First-principles data

Calculations on Sc2TaRu3Si3 [Amm2] with PBEsol+DMFT yield a largest local d moment surviving at long times in the paramagnet of 0.086 μ_B, a largest instantaneous d-shell moment m_inst of 1.473 μ_B and a quasiparticle mass renormalisation of 1.117. Calculations on VWRhPt [Pmmm] with HSEsol (remark: without LO-TO splitting) yield an ω_max(Γ) of 252 1/cm. With GGA-PBEsol, we obtain for Mg2PbSe3 [C2/m] a volume of 22.9 Å³/atom. With optPBE-vdW, we obtain for Sr2YAuO6 [Fm-3m] a Poisson's ratio (Hill) of 0.293, a longitudinal wave velocity of the polycrystalline aggregate of 5.823 km/s, a transverse sound velocity vt of the polycrystalline aggregate of 3.148 km/s and a ΘD (elastic) of 428.8 K. Calculations on GaAlAsSb [P3m1] ((0001) biaxial strain, ε∥ = -3.6%, ε⊥ = 0) with r²SCAN yield a mean NN distance of 2.460 Å, a shortest Sb–neighbor distance in the first coordination shell of 2.539 Å and a largest Sb–ligand distance in the first coordination shell of 2.642 Å. Calculations on ZnCdGeSiAs4 [I-4] with r²SCAN yield a formation energy per atom of -0.15 eV/atom. Calculations on BiPS2I2 [Pm] with PBEsol+D3 yield a formation energy per atom of -0.43 eV/atom. Calculations on Ga4AlP3As2 [R3m] (biaxial ε∥ = -3%, (10-10) plane) with r²SCAN yield a lowest Γ-point phonon frequency excluding acoustic modes (imaginary reported as negative) of 47.52 1/cm, a relative permittivity εr (electronic contribution, averaged over directions) of 9.425 and a long-wavelength index of refraction (isotropic average) of 3.070. With mBEEF, we obtain for BiSb3Se2Te4 [R3m] (remark: doubtful: it includes the strain energy of another functional's geometry) a formation energy per atom of -0.16 eV/atom. Calculations on TiGaAl2 [I4/mmm] with r²SCAN yield a density of 4.561 g/cm^3, a mean NN distance of 2.682 Å, a cell parameter a of 3.792 Å, a unit-cell edge length c of 8.685 Å and a ⟨dNN⟩ (Ti site, 12-fold coordination) of 2.816 Å. With GGA-PBEsol, we obtain for NbTa2Mo3 [Amm2] a lowest Γ-point phonon frequency excluding acoustic modes (imaginary reported as negative) of 120.4 1/cm, an electron-phonon coupling strength λ of 0.315 and a mean free path of electrons at 300 K of 12.87 nm. Calculations on Hg5SSe4 [I-4] (cell parameters taken from Cd5SSe4) with HISS yield a calculated Eg (direct) of 0.269 eV. Calculations on Mo2CrMn3 [R-3m] (biaxial ε∥ = -0.5%, (0001) plane) with MS-PBEl yield a volume of 12.2 Å³/atom. With LDA, we obtain for Fe2GaB2 [P2/m] a net spin moment of 0.55 Bohr magnetons per atom. With r²SCAN+D3(BJ), we obtain for Bi3SbSe3Te3 [R3m] a cell parameter a of 4.241 Å, a unit-cell edge length c of 60.26 Å, a density of 7.264 g/cm^3 and a mean NN distance of 2.977 Å. Calculations on BaRhSbO6 [P312] with optPBE-vdW (remark: without LO-TO splitting) yield an ω_max(Γ) of 615 1/cm. With r²SCAN, we obtain for ScZn2Ge [P4/mmm] a density of states within about 0.2 eV of the Fermi energy of 0.263 states/eV per atom, an avg. Fermi velocity vF of 9.093 10⁵ m/s, a direction-averaged ωp of 6.047 eV, a Drude plasma frequency for light polarized in the basal plane of 6.276 eV, an ωp ∥ c of 5.561 eV and a product of resistivity and electron mean free path, averaged over directions of 13.00 10⁻¹⁶ Ω m². With GGA-PBEsol, we obtain for Mg6NiPtPd4 [I4/mmm] (-1.6% uniaxial strain parallel to [001]) a volume of 15.1 Å³/atom. With rSCAN, we obtain for Tl2ZrCl4Br2 [C2/m] (remark: doubtful: it includes the strain energy of another functional's geometry) a formation energy per atom of -1.67 eV/atom. Calculations on In2SiO5 [Cmcm] with vdW-DF3-opt1 yield a calculated Eg (direct) of 2.053 eV. With GGA-PBEsol, we obtain for HfPtSi [F-43m] (under 2.5 GPa pressure) (remark: without LO-TO splitting) an ω_max(Γ) of 271 1/cm. With WC, we obtain for Ta4AlSi [I422] a density of states within about 0.4 eV of the Fermi energy of 0.618 states/eV per atom. Calculations on InAlSTe [Pm] (+1% biaxial strain in the (001) plane) with GGA-PBEsol yield a calculated energy band gap of 0.86 eV. Calculations on Li2Ba2SbBi [P-6m2] with GGA-PBEsol yield an incompressibility of 32 GPa. Calculations on Ir2CuAl [P4/mmm] with rev-vdW-DF2 yield a calculated energy band gap of 0.00 eV. Calculations on Ni9InSb2 [P-3m1] with WC yield a volume of 12.5 Å³/atom. Calculations on Ba2PdO3 [Immm] with r²SCAN yield a volume of 17.5 Å³/atom. In the lab, it shows a volume of 17.39 Å³/atom (diffraction). With LDA, we obtain for aluminum nitride [P42/mnm] a calculated Eg (direct) of 3.997 eV. When AlN (F-43m) is measured, the smallest direct gap is 5.93 eV (film, spectroscopic ellipsometry). Calculations on Sr6Ca2N4Se [R3m] (biaxial ε∥ = +1.6%, (0001) plane) with GGA-PBEsol yield a volume of 26.5 Å³/atom. Calculations on NiGaO3 [P63/mmc] (biaxial ε∥ = -0.5%, (11-20) plane) with HSEsol (remark: doubtful) yield a calculated energy band gap of 1.08 eV. Calculations on CoNiGe2Si2 [R-3m] with PET-OMat-S (machine-learned potential) yield a formation energy per atom of -0.28 eV/atom. Calculations on MgZn3Se2Te2 [P3m1] with GGA-PBEsol (remark: doubtful) yield a relative permittivity εr (electronic contribution, averaged over directions) of 7.470 and a long-wavelength index of refraction (isotropic average) of 2.733.